Simulation summary

Q: What does PET-OMat-S (machine-learned potential) give for monoclinic Sn₄Cd₂Se₃Te₃ (space group P2/m, No. 10) (at 4 GPa)?
A: The average volume per atom is 27.0 Å3/atom.

Q: What does PBE give for rock-salt VN (space group Fm-3m, No. 225)?
A: The average volume per atom is 8.7 Å3/atom.
In the lab, it shows a volume of 8.77 Å³/atom (diffraction).

Task: estimate the optB88-vdW result for orthorhombic AuBiF₄ (space group Cmmm, No. 65).
Answer: average volume per atom 19.2 Å3/atom

Q: What does PBE+U give for orthorhombic EuPd₂C₂ (space group Fddd, No. 70)?
A: The average volume per atom is 15.2 Å3/atom.

Task: estimate the PET-OMAD-S (machine-learned potential) result for monoclinic PdNi₃Sn₄ (space group Pm, No. 6) (+3% biaxial strain in the (100) plane).
Answer: average volume per atom 17.1 Å3/atom

Task: estimate the PBE+D3(BJ) result for triclinic In₄SeS₃ (space group P1, No. 1) (-0.75% biaxial strain in the (001) plane).
Answer: average volume per atom 23.6 Å3/atom

Q: What does PET-MAD-S 1.6+D3(BJ) (machine-learned potential) give for tetragonal Li₄AsH (space group I4₁/a, No. 88) (-0.75% uniaxial strain along [001])?
A: The average volume per atom is 14.6 Å3/atom.

Q: What does MACE-MPA-0 (machine-learned potential) give for tetragonal PtSi₄ (space group P4/nbm, No. 125) (-4.5% uniaxial strain along [100])?
A: The average volume per atom is 15.2 Å3/atom.

Task: estimate the PBEsol result for beta-Si3N4 (space group P63/m) (-0.75% biaxial strain in the (10-10) plane).
Answer: average volume per atom 10.4 Å3/atom
Experimentally, unstrained Si3N4 (P63/m) has a volume of 10.42 Å³/atom (diffraction).

Q: What does GFN1-xTB (tight binding) give for Pt?
A: The average volume per atom is 17.3 Å3/atom.
Experiment gives Pt (Fm-3m) a volume of 15.09 Å³/atom (diffraction).

Q: What does PBE give for tetragonal NiMnSb (space group I-4m2, No. 119) (remark: not the ground state)?
A: The average volume per atom is 17.4 Å3/atom.
In experiments on NiMnSb (F-43m), the volume is 17.16 Å³/atom (diffraction).

Q: What does PET-OMat-S+D3(BJ) (machine-learned potential) give for tetragonal Na₃AsS₄ (space group P-42₁c, No. 114) (at 3 GPa)?
A: The average volume per atom is 19.1 Å3/atom.

Q: What does GFN1-xTB (tight binding) give for monoclinic CaGa₄O₇ (space group C2/c, No. 15) (-1% uniaxial strain along [001])?
A: The average volume per atom is 13.2 Å3/atom.
In experiments on unstrained CaGa4O7 (C2/c), the volume is 13.36 Å³/atom (diffraction).

Q: What does PBE give for hexagonal Fe₇Ge₄ (space group P-6m2, No. 187) (+1% biaxial strain in the (11-20) plane)?
A: The average volume per atom is 13.1 Å3/atom.

Task: estimate the GFN1-xTB (tight binding) result for TiN (-0.8% uniaxial strain along [001]).
Answer: average volume per atom 9.1 Å3/atom
When unstrained TiN (Fm-3m) is measured, the volume is 9.51 Å³/atom (diffraction).

Task: estimate the PBEsol result for rhombohedral La₂TiBiO₆ (space group R3, No. 146) (at 4 GPa).
Answer: average volume per atom 14.4 Å3/atom

Task: estimate the PBEsol result for rhombohedral LiAlTe₂ (space group R3m, No. 160).
Answer: average volume per atom 29.1 Å3/atom

Q: What does LAK give for orthorhombic MoW₂ (space group Fmmm, No. 69)?
A: The average volume per atom is 16.2 Å3/atom.

Q: What does MACE-MPA-0 (machine-learned potential) give for monoclinic Ti₄Ni₄GeSi₃ (space group Pm, No. 6) (at 4 GPa)?
A: The average volume per atom is 13.2 Å3/atom.

Task: estimate the vdW-DF-cx result for tetragonal SrSnO₃ (space group P4/mbm, No. 127).
Answer: average volume per atom 13.6 Å3/atom
Experimentally, SrSnO3 (Pnma) has a volume of 13.07 Å³/atom (diffraction).

Task: estimate the r²SCAN+D4 result for cubic Au₃Cu (space group Pm-3m, No. 221) (+1% uniaxial strain along [001]).
Answer: average volume per atom 16.0 Å3/atom
As measured, unstrained Au3Cu (Pm-3m) has a volume of 15.76 Å³/atom (diffraction).

Task: estimate the LDA result for monoclinic AlBN₂ (space group C2/m, No. 12) (at 3 GPa).
Answer: average volume per atom 9.4 Å3/atom

Task: estimate the r2SCAN result for orthorhombic BaTiO₃ (space group Amm2, No. 38).
Answer: average volume per atom 13.1 Å3/atom
In the lab, it shows a volume of 12.85 Å³/atom (diffraction).

Q: What does PBEsol give for tetragonal BaPbTi₂O₆ (space group P4/mmm, No. 123)?
A: The average volume per atom is 12.4 Å3/atom.

Task: estimate the PET-OMAD-S (machine-learned potential) result for Zr3Ti5Si8 (space group Pmm2) (at 4 GPa) (remark: doubtful: it relaxed to a cell whose proportions differ from the given one's by over 8%).
Answer: average volume per atom 14.9 Å3/atom

Q: What does PBE give for rhombohedral Co₃PdGeSi₃ (space group R3, No. 146)?
A: The average volume per atom is 12.1 Å3/atom.

Task: estimate the MACE-MPA-0 (machine-learned potential) result for goethite (HFeO2) (space group Pnma) (+0.5% uniaxial strain along [100]).
Answer: average volume per atom 9.2 Å3/atom
In the lab, unstrained HFeO2 (Pnma) shows a volume of 8.55 Å³/atom (298 K, diffraction).

Q: What does r²SCAN+rVV10 give for hexagonal TaP (space group P6₃/mmc, No. 194) (at 7.5 GPa)?
A: The average volume per atom is 15.1 Å3/atom.

Q: What does PET-OMat-S (machine-learned potential) give for SrCaRu2O6 (space group I-42m)?
A: The average volume per atom is 12.1 Å3/atom.

Task: estimate the PBE result for rhombohedral ScBi₂AlO₆ (space group R3, No. 146) (+3% biaxial strain in the (0001) plane).
Answer: average volume per atom 13.4 Å3/atom

Task: estimate the SevenNet-l3i5 (machine-learned potential) result for orthorhombic Co₄Ni₃Cu (space group Pmmm, No. 47).
Answer: average volume per atom 11.0 Å3/atom

Task: estimate the PET-OMAD-S (machine-learned potential) result for tetragonal TeSe₃ (space group P4/mmm, No. 123) (-0.8% uniaxial strain along [001]).
Answer: average volume per atom 23.9 Å3/atom